Crystal	Space group	System	experimental value	Method	Remark	Result
(10-11)-oriented In$_{2}$S$_{3}$ surface	R-3c	8.2 Å film	-	HSE06@PBE	-	ionisation energy 7.33 eV
ZrPI	P3m1	-	-	PET-OMat-S+D3(BJ) (machine-learned potential)	without LO-TO splitting	top zone-centre optical mode 299 1/cm
Rh$_{2}$CoNiAl$_{4}$	P4/mmm	-	-	r2SCAN	-	mean density of states in a window of roughly ±0.4 eV centred on E$_{F}$ 0.373 states/eV per atom; spin polarization near the Fermi level 24.95 %; largest atomic spin magnetic moment 0.838 μB
1T-PtS$_{2}$	-	I dopant on a S site, 1 in 18	undoped PtS2 (P-3m1): band gap = 0.95 eV	mBJ	-	theoretical largest E$_{g}$ near the Fermi energy 0.665 eV; theoretical HOMO-LUMO gap 0.000 eV
CsRbNa$_{4}$B$_{2}$O$_{6}$	Pmm2	-	-	MACE-MPA-0 (machine-learned potential)	-	formation energy per atom -2.07 eV atom⁻¹
K$_{4}$AgAuSb$_{2}$	C2/m	-	-	PET-MAD-S 1.6 (machine-learned potential)	-	formation energy per atom -0.57 eV atom⁻¹
Hf2ZrMoPb2	Immm	(001) surface, 22.7 Å film	-	r2SCAN+SOC	-	work function Φ 4.08 eV
tetragonal BaFe$_{2}$As$_{2}$	-	-	-	PBE	doubtful	mean density of states in a window of roughly ±0.4 eV centred on E$_{F}$ 0.795 states/eV per atom
(010)-oriented ZrHfSi$_{2}$ surface	P2$_{1}$/m	7.5 Å film	-	r2SCAN	-	work function Φ 3.54 eV
InGaAlAs3	P3m1	Si substituting for Al, 25% Si	-	PBEsol	doubtful	cell spin magnetic moment 0.370 μB; largest atomic spin magnetic moment 0.046 μB
(010)-oriented Ge$_{2}$Sc$_{2}$SeTe$_{4}$ surface	Cm	8.6 Å film	-	HSE06	-	ionisation energy 5.24 eV
poitevinite (H$_{2}$CuSO$_{5}$)	-	-	-	r2SCAN+rVV10	-	largest atomic spin magnetic moment 0.710 μB
(11-20)-oriented Y$_{2}$ScInN$_{4}$ surface	R-3m	8.3 Å film	-	PET-OMAD-S (machine-learned potential)	-	surface energy σ 2.21 J/m2
G-phase Ta$_{6}$Ni$_{16}$Si$_{7}$	-	Bi dopant on a Si site (site 1 of 2), 1 in 7	-	PBE	doubtful: it includes the strain energy of another functional's geometry	energy of substitution 5.21 eV
α-quartz GeO$_{2}$	P3$_{2}$21	-	volume = 13.53 Å³/atom (diffraction)	PBE	-	volume 14.4 Å³ per atom
WC-type NbN	-	-	-	PBEsol	-	mean density of states in a window of roughly ±0.2 eV centred on E$_{F}$ 0.119 states/eV per atom
Fe$_{6}$Sn$_{2}$GeSi$_{3}$	P-6m2	-	-	PBEsol	doubtful: the cell and its end members may not have kept one structure	ΔE$_{mix}$ vs. P-6m2 Fe$_{2}$GeSi and P-6m2 Fe$_{2}$SnSi -20.40 meV per atom
(11-20)-oriented anti-CdI2-type Ti$_{2}$O surface	P-3m1	6.0 Å film	-	PBE	-	average nearest-neighbor distance ⟨d$_{NN}$⟩ 2.027 Å; slab thickness d between the centres of the outermost atoms 4.274 Å; shortest nearest-neighbor distance 1.982 Å
karrooite (MgTi2O5)	Cmcm	(001) surface, 10.1 Å film	-	rev-vdW-DF2	-	ionisation energy 6.41 eV
ScN	I4/mmm	neutral N vacancy, under +1.6% of biaxial strain in the (001) plane, 32-atom cell	-	PBEsol	-	average outward displacement of the defect's nearest neighbors 0.081 Å; maximum host-atom displacement Δr$_{max}$ 0.088 Å
(100)-oriented B27 TiSi surface	-	16.3 Å film	-	PET-OMat-S (machine-learned potential)	-	surface energy σ 2.27 J/m2
NbMoSe$_{4}$	P-6m2	neutral Nb vacancy, 24-atom cell	-	GFN1-xTB (tight binding)	-	mean density of states in a window of roughly ±0.4 eV centred on E$_{F}$ 0.632 states/eV per atom
TiO$_{2}$(B)	-	(100) surface plane, 5.8 Å film	TiO2 (phase not stated): electron affinity = 4.1 eV (from conduction band minimum versus vacuum)	revPBE	-	electron affinity 4.37 eV
(11-20)-oriented Cd$_{4}$S$_{3}$Te surface	R-3m	3.9 Å film	-	r2SCAN	-	average nearest-neighbor distance ⟨d$_{NN}$⟩ 2.522 Å; slab thickness d between the centres of the outermost atoms 3.015 Å; shortest nearest-neighbor distance 2.467 Å
SrCu$_{2}$Sb$_{2}$	Cmme	Pb dopant on a Sb site (5-fold site), 1 in 12	-	r2SCAN	-	lattice parameter a 6.461 Å; b lattice parameter 6.505 Å; c-axis lattice parameter 10.72 Å; average distance from the dopant site to its 5 nearest neighbors 2.731 Å; relative change in mean atomic volume 0.455 %
TiNiAl$_{4}$	Amm2	-	-	LDA	-	mean density of states in a window of roughly ±0.2 eV centred on E$_{F}$ 0.543 states/eV per atom
half-Heusler ScPtSb	F-43m	Fe substituting for Pt, 1 in 8	-	PBEsol	doubtful	cell spin magnetic moment 0.295 μB; largest atomic spin magnetic moment 0.204 μB
HfZr$_{2}$CN$_{2}$	P-3m1	-	-	PET-OMat-S (machine-learned potential)	-	arithmetic mean of the Voigt and Reuss shear moduli 148.3 GPa; polycrystalline Young's modulus (Hill) 365.9 GPa; elastic stiffness c11 426.9 GPa; elastic stiffness c12 128.4 GPa; elastic stiffness c13 138.9 GPa; elastic stiffness c33 393.6 GPa
Au$_{4}$PbBi	I-4m2	Sn dopant on a Bi site, under -0.8% of biaxial strain in the (001) plane, 1 in 4	-	PBE	-	energy of substitution 0.07 eV
FePI	Pmn21	Se substituting for P, 1 in 8	-	LDA	doubtful: the moment doesn't fit the electron count, so bands are partly filled on this k-mesh	cell spin magnetic moment 0.601 μB; largest atomic spin magnetic moment 0.174 μB
PtNiGe$_{2}$	Pmc2$_{1}$	-	-	PBEsol	-	lattice parameter a 3.544 Å; b lattice parameter 5.958 Å; c-axis lattice parameter 5.528 Å; mass per unit volume 11.36 g/cm^3; average nearest-neighbor distance ⟨d$_{NN}$⟩ 2.394 Å; shortest nearest-neighbor distance 2.376 Å
Al4TaNb3O16	Immm	-	-	r2SCAN	-	hole conductivity effective mass (directional harmonic mean) 1.633 m_0; ΔE$_{mix}$ vs. Cmmm AlNbO$_{4}$ and Cmmm AlTaO$_{4}$ 0.031 meV per atom